When ZrTa5C6 [P-3m1] is calculated with DFT (r2SCAN), the lattice constant a is 3.185 Å and the lattice constant c is 15.60 Å.

We ran DFT (PBE) on the point defect Bi$_\text{Ga}$ in GaNi$_3$ [No. 221] (substitution level 1/8) and found that its lattice constant a is 3.618 Å, its mean distance from the doped site to its 12 nearest neighbours is 2.647 Å and its change in volume per atom is 2.803 %.

When the point defect N$_\text{O}$ (site 5 of 7) in Mn$_3$Na$_2$O$_7$ [No. 2] (substitution level 1/14) is calculated with DFT (PBEsol), the lattice constant a is 6.702 Å, the lattice constant b is 6.798 Å, the lattice constant c is 7.506 Å, the mean distance from the doped site to its 4 nearest neighbours is 1.979 Å and the change in volume per atom is -0.141 %.

When Ag$_2$NaS$_4$Sb [No. 121] is calculated with DFT (LDA), the lattice constant a is 6.067 Å, the lattice constant c is 10.30 Å, the density is 4.279 g/cm³, the mean distance to the nearest neighbour is 2.439 Å and the shortest distance between two atoms is 2.369 Å.

We ran DFT (r2SCAN) on the point defect Cl$_\text{O}$ in thenardite (Na$_2$O$_4$S) [No. 70] (substitution level 1/16) and found that its lattice constant a is 6.384 Å, its lattice constant b is 10.21 Å, its lattice constant c is 12.04 Å, its mean distance from the doped site to its nearest neighbour is 2.526 Å and its change in volume per atom is 10.63 %.

We ran DFT (PBEsol) on GaN$_3$Sc$_2$ [No. 164] and found that its lattice constant a is 3.128 Å, its lattice constant c is 7.503 Å, its density is 5.267 g/cm³, its mean distance to the nearest neighbour is 2.185 Å and its shortest distance between two atoms is 2.157 Å.

We ran DFT (LDA) on the point defect B$_\text{C}$ (site 5 of 5) in C$_5$Si$_4$Sn [No. 8] (substitution level 1/15) and found that its lattice constant a is 10.52 Å, its lattice constant b is 3.155 Å, its lattice constant c is 7.761 Å, its mean distance from the doped site to its 3 nearest neighbours is 1.933 Å and its change in volume per atom is 1.292 %.

We ran DFT (PBEsol) on Al substituting for In in chalcopyrite CuInSe2 [I-42d] (1 in 8) and found that its lattice constant a is 5.746 Å, its lattice constant c is 11.53 Å, its mean distance from the doped site to its 4 nearest neighbours is 2.438 Å and its change in volume per atom is -1.612 %.

We ran DFT (PBE) on Ge$_5$SiTa$_3$ [No. 5] and found that its lattice constant a is 4.975 Å, its lattice constant b is 8.615 Å and its lattice constant c is 6.765 Å.

We ran PBE+D3(BJ) on CuO$_3$Si [No. 51] (remark: not the ground state) and found that its lattice constant a is 8.545 Å, its lattice constant b is 2.851 Å, its lattice constant c is 4.716 Å, its density is 4.036 g/cm³, its mean distance to the nearest neighbour is 1.698 Å and its mean spacing of the layers is 4.716 Å. As measured, it has a = 8.774, b = 2.833, c = 4.636 Å (orthorhombic, CuGeO3 type, powder, standard setting, X-ray diffraction, on the paper's own axes).

When a (11-20) film of BaSi2 (about 10 Å thick) is calculated with DFT (LDA), the lattice constant a is 4.976 Å, the lattice constant b is 7.029 Å, the mean distance to the nearest neighbour is 2.700 Å and the height between the outermost atoms is 8.652 Å.

When COSSi$_2$ [No. 9] is calculated with DFT (PBEsol), the lattice constant a is 9.319 Å, the lattice constant b is 6.175 Å, the lattice constant c is 5.451 Å, the density is 2.465 g/cm³, the mean distance to the nearest neighbour is 1.783 Å and the β of the conventional cell is 93.04 °.

When GaN$_6$Sc$_5$ [No. 6] is calculated with DFT (r2SCAN), the lattice constant a is 3.643 Å, the lattice constant b is 4.498 Å and the lattice constant c is 9.760 Å.

We ran PBE+D3(BJ) on the point defect Nb$_\text{Sn}$ in 4H-Se$_2$Sn (biaxial ε$_∥$ = -3% on (0001), doping level 1/8) and found that its lattice constant a is 3.724 Å, its lattice constant c is 12.23 Å, its mean distance from the doped site to its 6 nearest neighbours is 2.611 Å and its change in volume per atom is -0.837 %.

When the point defect Ga$_\text{In}$ in AsIn$_2$Pt$_8$ [No. 123] (substitution level 1/8) is calculated with DFT (r2SCAN), the lattice constant a is 4.001 Å, the lattice constant c is 11.18 Å, the mean distance from the doped site to its 12 nearest neighbours is 2.798 Å and the change in volume per atom is -0.661 %.

We ran DFT (r2SCAN) on Si$_3$Sn [No. 156] and found that its lattice constant a is 4.027 Å and its lattice constant c is 6.682 Å.

When Ruddlesden-Popper Ba$_2$O$_4$Zr is calculated with DFT (r2SCAN), the lattice constant a is 4.197 Å, the lattice constant c is 13.47 Å, the density is 6.017 g/cm³, the mean distance to the nearest neighbour is 2.256 Å and the mean distance from Ba to its nearest neighbour is 2.630 Å. Measurements on it find a = 4.205, c = 13.587 Å (diffraction).

We ran DFT (PBEsol) on GeSn [No. 166] and found that its lattice constant a is 4.307 Å, its lattice constant c is 21.49 Å, its density is 5.521 g/cm³, its mean distance to the nearest neighbour is 2.614 Å and its shortest distance between two atoms other than H is 2.586 Å.

When Ag$_3$Cu$_5$O$_4$ [No. 6] is calculated with DFT (PBEsol), the lattice constant a is 4.502 Å, the lattice constant b is 6.373 Å, the lattice constant c is 6.012 Å and the β of the conventional cell is 96.56 °.

When ClCu$_3$S$_3$Te [No. 160] is calculated with DFT (r2SCAN), the lattice constant a is 7.344 Å and the lattice constant c is 10.29 Å. Experiment gives ClCu3S3Te (R3m) a = 7.361, c = 10.401 Å (293 K, diffraction).

We ran DFT (PBEsol) on AlMgMo$_4$ [No. 12] and found that its lattice constant a is 9.655 Å, its lattice constant b is 3.234 Å and its lattice constant c is 6.483 Å.

When Sn substituting for Bi (4-fold site) in a sheet of Bi2OS2 (1 in 8) is calculated with DFT (PBEsol), the lattice constant a is 3.892 Å, the height between the outermost atoms is 11.27 Å, the mean distance from the doped site to its 4 nearest neighbours is 2.236 Å and the change in area per atom is -1.178 %.

When Nb$_3$Se$_4$Te$_4$V [No. 156] is calculated with PBE+D3(BJ), the lattice constant a is 3.500 Å and the lattice constant c is 25.33 Å.

When Cd$_5$S$_2$SeTe$_2$ [No. 8] is calculated with DFT (PBEsol), the lattice constant a is 7.524 Å, the lattice constant b is 4.344 Å and the lattice constant c is 17.96 Å.

We ran DFT (PBEsol) on HfZr3N4 [P-6m2] and found that its lattice constant a is 3.154 Å, its lattice constant c is 10.85 Å, its density is 9.031 g/cm³, its mean distance to the nearest neighbour is 2.266 Å and its shortest distance between two atoms is 2.256 Å.

When Al substituting for Si (site 1 of 2) in HfZrSi2O8 [I-4m2] (12.5% Al) is calculated with DFT (PBE), the lattice constant a is 6.676 Å, the lattice constant c is 6.067 Å, the mean distance from the doped site to its 4 nearest neighbours is 1.758 Å and the change in volume per atom is 0.911 %.

When O$_4$TiZr [No. 12] is calculated with DFT (PBEsol), the lattice constant a is 10.86 Å, the lattice constant b is 3.885 Å and the lattice constant c is 7.769 Å.

When the point defect Si$_\text{Al}$ in AlInMgO$_4$ [No. 160] (substitution level 1/4) is calculated with DFT (PBEsol), the lattice constant a is 3.303 Å, the lattice constant c is 25.17 Å, the mean distance from the doped site to its 5 nearest neighbours is 1.769 Å and the change in volume per atom is 1.125 %.

We ran DFT (PBE) on Hf$_2$Si$_8$TiW [No. 21] and found that its lattice constant a is 8.432 Å, its lattice constant b is 8.725 Å, its lattice constant c is 4.892 Å, its density is 7.506 g/cm³, its mean distance to the nearest neighbour is 2.572 Å and its mean distance from Hf to its 14 nearest neighbours is 2.892 Å.

We ran DFT (PBEsol) on AsFe$_2$I [No. 187] and found that its lattice constant a is 3.758 Å, its lattice constant c is 5.852 Å, its density is 7.272 g/cm³, its mean distance to the nearest neighbour is 2.426 Å and its shortest distance between two atoms is 2.219 Å.

When the point defect N$_\text{Se}$ in NbS$_2$Se$_2$W [No. 187] (with 12.5% nitrogen) is calculated with PBE+D3(BJ), the lattice constant a is 3.251 Å, the lattice constant c is 12.52 Å, the mean distance from the doped site to its 3 nearest neighbours is 1.995 Å and the change in volume per atom is -0.642 %.

When the point defect Ti$_\text{Al}$ in AlN$_3$Sc$_2$ [No. 71] (-1.5% (001) biaxial strain ({110} of the parent cubic lattice), 1 out of 5 replaced) is calculated with DFT (PBEsol), the lattice constant a is 3.015 Å, the lattice constant b is 4.353 Å, the lattice constant c is 9.238 Å, the mean distance from the doped site to its 6 nearest neighbours is 2.111 Å and the change in volume per atom is 0.333 %.